DFT results

## IrCu₂Al₃ in C2/m, Zn_Al defect (14-fold site), 1 in every 12 substituted
PET-OMAD-S (machine-learned potential) results
substitution energy: 0.28 eV

## In₄PAs₂Sb in P3m1, Ge_P defect, 1 in every 4 substituted
GGA-PBE results
calculated gap between filled and empty levels: 0.000 eV

## Al₅P₂As₃(1 0 0) surface in I4̄m2, 5.9 Å thick
GGA-PBEsol results
ionization energy: 5.44 eV

## GaAlAs2 in Cm, (010) surface, 4.0 Å film
GGA-PBEsol results
electron affinity: 3.79 eV

## HfGeSn₄N₈ in Pm
SCAN results
calculated band gap: 0.73 eV

## CoIrNi₂Si₈ in R3̄m
GGA-PBEsol results
density: 6.116 g/cm³
mean distance to the nearest neighbour: 2.319 Å
lattice constant a: 3.841 Å
lattice constant c: 37.82 Å
mean distance from Co to its 8 nearest neighbours: 2.312 Å
mean distance from Ir to its 8 nearest neighbours: 2.424 Å

## 2H-SnS₂ in P3̄m1
rVV10 results
volume: 23.6 Å³/atom

## TiV₂W₃N₆ in Imm2
r2SCAN meta-GGA results
volume: 9.6 Å³/atom

## awaruite (FeNi₃)
GGA-PBEsol results
density of states within about 0.4 eV of the Fermi level: 0.841 states/eV per atom
spin polarisation near the Fermi level: -57.20 %
shear modulus (Hill average): 109.7 GPa
Young's modulus (Hill average): 282.9 GPa
largest spin moment on one atom: 2.842 μB
Poisson's ratio (Hill average): 0.289
experiment: ordered moment = 2.75 μB (for Fe, neutron diffraction)

## Al in I4/mmm
AM05 results
resistivity times mean free path, ρλ (in the basal plane): 5.139 10⁻¹⁶ Ω m²
resistivity times mean free path, ρλ (along c): 5.055 10⁻¹⁶ Ω m²

## Y₃Sc₂InN₆ in P3m1
GGA-PBE results
energy of formation: -1.42 eV/atom

## GeSi₉C₂ in Cm, In_Si defect (site 4 of 9), 1 in every 18 substituted
GGA-PBEsol results
remark: doubtful: it relaxed to a cell whose proportions differ from the given one's by over 8%
density of states within about 0.4 eV of the Fermi level: 0.216 states/eV per atom

## AgAs₂ in Pnnm
GGA-PBE results
volume: 23.1 Å³/atom

## Ga₃AsP₂(1 0 0) surface in Cmc2₁, 17.5 Å thick
GGA-PBEsol results
mean distance to the nearest neighbour: 2.351 Å
distance between the film's outermost nuclei: 15.90 Å
shortest distance between two atoms: 2.293 Å

## LiBSiO₄ in I4̄, neutral V_Si defect, supercell of 35 atoms
GGA-PBEsol results
mean outward shift of the defect site's first shell of neighbours: 0.241 Å
largest shift of a host atom: 0.256 Å

## GeSiO4 in C2221, Bi substituting for Ge, 1 in 4
r2SCAN meta-GGA results
net spin moment of the cell: 1 μB
largest spin moment on one atom: 0.259 μB

## CuZnO2 in P3m1, Y substituting for Cu, 25% Y
PBE+SOC results
remark: doubtful
density of states within about 0.4 eV of the Fermi level: 0.500 states/eV per atom

## pyrochlore In₂Mn₂O₇, neutral V_O defect (2-fold site), 44-site supercell, all Δμ = 0 relative to the elemental phases
GGA-PBE results
defect formation energy: 2.65 eV

## ZnSnO₃(1 0 0) surface in C2/m, 12.6 Å thick
GGA-PBE results
surface energy: 0.59 J/m2

## NbAsO5 in P4/nmm, Si substituting for As, 1 in 4
mBJ results
calculated widest gap near the Fermi level: 4.175 eV
calculated gap between filled and empty levels: 0.000 eV

## AlGa₃N₂P₂ in Pm
SCAN results
remark: doubtful: it includes the strain energy of another functional's geometry
energy of mixing from Ga2NP and Al2NP in the Pmn21 structure: -33.27 meV/atom

## HfSnSi₂O₈ in I4̄m2
r2SCAN meta-GGA results
lattice constant a: 6.526 Å
lattice constant c: 6.011 Å

## Sb₄SeTe₅ in C2/m, free-standing 2D crystal, 2 layers thick
r2SCAN+rVV10 results
ionization energy: 4.89 eV

## Cd₃ZnS₂Te₂ in Cmm2
PET-MAD-S 1.6 (machine-learned potential) results
shear modulus (Hill average): 17.54 GPa
Young's modulus (Hill average): 47.05 GPa
highest zone-centre vibration of the computed cell: 256.4 cm⁻¹
Poisson's ratio (Hill average): 0.341
longitudinal speed of sound in a polycrystal: 3.710 km/s
transverse speed of sound in a polycrystal: 1.822 km/s

## Li₃Ga₂(0001) surface in R3̄m, 18.4 Å thick
GGA-PBEsol results
density of states within about 0.2 eV of the Fermi level: 0.348 states/eV per atom

## HfNbCN(112̄0) surface in P3m1, 6.2 Å thick
SevenNet-l3i5 (machine-learned potential) results
surface energy: 2.43 J/m2

## CdHgSeTe in R3m, (11-20) surface, 4.6 Å film
GGA-PBE results
electron affinity: 3.84 eV

## Al₃N₂As, film, in (100) orientation,, with a thickness of about 10 Å, orientation given in the ordered crystal's own axes
GGA-PBE results
calculated smallest direct gap: 1.408 eV

## KNaAg₄S₃ in Cm
PET-OMAD-S (machine-learned potential) results
bulk modulus: 37 GPa

## NaCuSe in P4/nmm, (100) surface, 10.1 Å film
GGA-PBEsol results
ionization energy: 3.53 eV

## AlInB₃N₅ in Cm
GGA-PBEsol results
longitudinal speed of sound in a polycrystal: 9.749 km/s
transverse speed of sound in a polycrystal: 5.618 km/s
elastic Debye temperature: 921.0 K

## HfTi₃Si₄ in Pm, Sc_Hf defect, 1 in every 4 substituted
GGA-PBEsol results
density of states within about 0.4 eV of the Fermi level: 0.398 states/eV per atom